MgMnTeO6 (P312), under 6 GPa pressure
functional: r2SCAN meta-GGA
remark: not the ground state
electron effective mass m*: 1.05 m_e

C12H10CuN12 (P-1), +1.5% (001) biaxial strain
functional: PET-OMat-S+D3(BJ) (machine-learned potential)
average volume per atom: 11 Å^3/atom
experiment: unstrained C12H10CuN12 (P-1): volume 10.92 Å³/atom (293 K, diffraction)

BeCu2GeS4 (I-4), -1.5% biaxial strain in the (001) plane
functional: rev-vdW-DF2
calculated energy gap: 1.0 eV

WTeO6 (R-3)
functional: r2SCAN meta-GGA
absorption edge at α = 10 μm⁻¹: 3.245 eV
R at 589 nm: 19.00 %
n at 589 nm: 2.545
extinction coefficient κ (λ = 589 nm): 0.000
n at 193 nm: 1.272
extinction coefficient κ (λ = 193 nm): 1.258

RbLiPtF6 (P312)
functional: HSE06 hybrid DFT
calculated energy gap: 5.0 eV

CdGeP2 (Amm2)
functional: r2SCAN-L
remark: doubtful: it includes the strain energy of another functional's geometry
ΔE_f: 0.0 eV/atom
experiment: CdGeP2 (I-42d): formation enthalpy -97.2 kJ/mol, or -0.252 eV/atom

CuZnHgBSe4 (I-4), +1% strain along the [100] axis, no transverse cell relaxation
functional: HSE06 hybrid DFT
electron effective mass m*: 0.12 m_e

C5H5NO (P41212), at 2 GPa
functional: DSH
calculated direct gap E_g,dir: 5.949 eV

WRh2Ga (I4/mmm)
functional: MACE-MPA-0 (machine-learned potential)
bulk modulus K: 260 GPa

Li2BaSnSTeSe2 (Cm)
functional: HSE06 hybrid DFT
ρ: 4.343 g cm⁻³
mean nearest-neighbour (NN) spacing: 2.583 Å
unit-cell parameter a: 8.824 Å
lattice constant b: 9.937 Å
lattice constant c: 6.655 Å
cell angle beta (conventional cell): 129.7 °

Sr2MoAgO6 (C2/m)
functional: optB88-vdW
remark: doubtful: it relaxed to a cell whose proportions differ from the given one's by over 8%
density of states within about 0.2 eV of the Fermi energy: 0.330 states/eV per atom

C6Cl4F8N2O6 (P-1)
functional: r2SCAN meta-GGA
remark: doubtful: it includes the strain energy of another functional's geometry
ΔE_f: -0.8 eV/atom

CoPt4Fe3 (I4/mmm)
functional: PET-OMat-S (machine-learned potential)
remark: not the ground state
bulk modulus K: 172 GPa

ordered Ge0.5Sn0.5Se0.25Te0.75 (C2/m)
functional: MACE-MPA-0 (machine-learned potential)
average volume per atom: 29 Å^3/atom

NaLiZnS2 (P3m1)
functional: TASK
calculated direct gap E_g,dir: 3.539 eV
experiment: NaLiZnS2 (alloy, P-3m1): band gap 3.41 eV (UV-Vis transmission)

W2Ru (P-3m1)
functional: r2SCAN meta-GGA
ρ: 17.01 g cm⁻³
mean nearest-neighbour (NN) spacing: 2.656 Å
unit-cell parameter a: 4.402 Å
lattice constant c: 5.455 Å
mean first-shell distance at the W site: 2.812 Å

In2AlAs2Sb (P-3m1)
functional: LDA (VWN)
density of states within about 0.2 eV of the Fermi energy: 0.481 states/eV per atom

HfCo2Ga (Pm-3m)
functional: SCAN+rVV10
remark: doubtful: it includes the strain energy of another functional's geometry
energy difference ΔE with respect to the Fm-3m ordered configuration: 110.4 meV atom⁻¹

Sr2FeNbO6 (I4/m)
functional: r2SCAN+rVV10
remark: not the ground state
largest atomic spin magnetic moment: 4.126 Bohr magnetons

MgPb5Se2Te4 (P3m1)
functional: GAM
lowest optical phonon frequency at Γ (imaginary shown as negative): 10.97 cm⁻¹

Sn3SSeTe (C2/m), C2 order with 57% unlike pairs
functional: optB88-vdW
remark: doubtful: the cell's symmetry or starting geometry may have kept it from a lower structure
ΔE_f: -0.4 eV/atom

Cu3NbS4 (P-43m), using the Cu3VS4 cell parameters
functional: MVS
hole effective mass (harmonic mean over directions): 0.776 m_e

C22H18B2 (P21/c), under 4 GPa pressure
functional: rVV10
average volume per atom: 8 Å^3/atom
experiment: C22H18B2 (P21/c) at ambient pressure: volume 9.31 Å³/atom (108 K, diffraction)

C4Cl4S3 (P-1), under 4.5 GPa pressure
functional: rVV10
electron effective mass m*: 1.24 m_e

DyCu2Si2 (I4/mmm)
functional: PET-OMat-S (machine-learned potential)
ΔE_f: -0.6 eV/atom

CaSr3Pd (I4mm), using the BaSr3Pd cell parameters
functional: AM05
density of states within about 0.2 eV of the Fermi energy: 0.759 states/eV per atom

GeH3Cl (Cmc21), under 1 GPa pressure
functional: rev-vdW-DF2
electron effective mass m*: 0.50 m_e

Pb3SnSeTe2S (Pmm2), Pmm2-ordered, unlike-pair fraction 62%
functional: PET-OMat-S (machine-learned potential)
average volume per atom: 33 Å^3/atom

C5H5ClIN (P21/m), under uniaxial strain of -1.5% in the [001] direction
functional: evGW0@PBEsol
calculated energy gap: 4.8 eV

BaEu2Cu6Al3 (C2/m)
functional: PET-OMat-S (machine-learned potential)
average volume per atom: 21 Å^3/atom

NbPt2 (Immm)
functional: WC
average volume per atom: 16 Å^3/atom
experiment: volume 15.60 Å³/atom (diffraction)

Co2IrPd (P21/m)
functional: PET-OMat-S (machine-learned potential)
average volume per atom: 13 Å^3/atom